DFT results

SrMgAgBi (F4̄3m) by SCAN -> V/N 26.9 A^3/atom
LaCu₅F₈ (I4̄m2) by DFT (PBEsol) -> conduction-band effective mass 1.16 mₑ
Ga₇Sb₅As₂ (R3m) by DFT (PBEsol) -> wavenumber of the lowest-lying optical phonon at the Brillouin zone centre (negative if imaginary) 27.17 cm-1
Na₂MnSnS₄ (I4̄) by DFT (PBEsol) -> aggregate compressional wave velocity VP 3.555 km s⁻¹, transverse elastic wave velocity in the polycrystal 1.586 km s⁻¹, θD from elastic constants 183.0 K
Sr₂LaNbO₆ (C2/m) by SevenNet-0 (machine-learned potential) -> ΔEf -3.02 eV atom⁻¹
SSe2 (P41212) by HSE06 hybrid DFT -> ΔEf 0.42 eV atom⁻¹
TiPdPtIn (F-43m) by PET-OMat-S (machine-learned potential) -> V/N 16.9 A^3/atom
CaF2-type CoSi₂ by MS-B86bl -> average DOS within approximately ±0.4 eV of the Fermi level 0.311 states/eV per atom
CsIrO₂ (R3̄m) by r2SCAN meta-GGA -> wavenumber of the lowest-lying optical phonon at the Brillouin zone centre (negative if imaginary) 71.02 cm-1, mean electronic dielectric constant ε∞ 6.540, isotropically averaged refractive index n(λ → ∞) 2.557, ne − no -0.461
NaGaAs (C2/m), [001], [010] shear strain component = +3.38% by DFT (PBEsol) -> wavenumber of the lowest-lying optical phonon at the Brillouin zone centre (negative if imaginary) 76.98 cm-1
trirutile ZnTa₂O₆ by r2SCAN+D3(BJ) -> conduction-band effective mass 1.44 mₑ
CdGdPtGe2 (I-4m2) by AM05+U -> net spin moment 1.41 μ_B/atom
BaSe3 (P-421m) by DFT (PBEsol) -> calculated band gap 0.95 eV [experiment: band gap = 1.6 eV (powder, optical absorption edge)]
ordered In₀.₅Al₁.₅BSb₃ (P3m1) by r2SCAN meta-GGA (remark: metallic, and in good metals electrons carry most of the heat; the lattice part leaves out scattering by electrons, so may be too high) -> wavenumber of the lowest-lying optical phonon at the Brillouin zone centre (negative if imaginary) 30.67 cm-1, orientation-averaged phonon thermal conductivity at 300 K 9.945 W m⁻¹ K⁻¹, κL perpendicular to c at 300 K 12.73 W m⁻¹ K⁻¹, orientation-averaged phonon thermal conductivity at 300 K for isotopically pure material 10.21 W m⁻¹ K⁻¹
Pt₃Pd₂ (P3̄m1) by DFT (PBEsol) -> V/N 14.8 A^3/atom
PbHg₄S₃Se₂ (C2/m), lattice fixed to that of PbCd₄S₃Se₂ by HISS+SOC -> calculated band gap 0.00 eV
LaAgInGa₂ (Imm2) by HSE06 hybrid DFT -> calculated band gap 0.00 eV
Ti₆HfNb₂In₃ (Cmmm), -2.4% isotropic strain within the (001) plane by HSE12+SOC -> average DOS within approximately ±0.4 eV of the Fermi level 0.618 states/eV per atom, elastic strain energy 11.42 meV/atom, ⟨σ∥⟩ (tension positive) -4.037 GPa
Ta₄Cr₃RuN₄ (I4mm) by DFT (PBEsol) -> bulk modulus B 326 GPa
EuC₂ (I4/mmm), +1% isotropic strain within the (001) plane by r2SCAN meta-GGA (remark: doubtful: the average over energy may be far from the value at the Fermi level itself, and can even change the other way) -> average DOS within approximately ±0.2 eV of the Fermi level 1.590 states/eV per atom, mean magnitude of the group velocity on the Fermi surface 0.759 10⁵ m/s, spin polarization P close to the Fermi level 93.69 %
TeBr₃ (Cm), at 1.5 gigapascals by r2SCAN+D4 -> calculated Eg (direct) 2.349 eV
ordered Sn₀.₂₅Si₀.₇₅ (Cm) by optB86b-vdW (remark: doubtful: it includes the strain energy of another functional's geometry) -> ΔEf 0.11 eV atom⁻¹
In₄HgSeTe₂ (P2/m) by optPBE-vdW (remark: doubtful: it includes the strain energy of another functional's geometry) -> ΔEf -0.26 eV atom⁻¹
BaAuIn3 (I4mm) by PBEsol+D3(BJ) -> average DOS within approximately ±0.2 eV of the Fermi level 0.409 states/eV per atom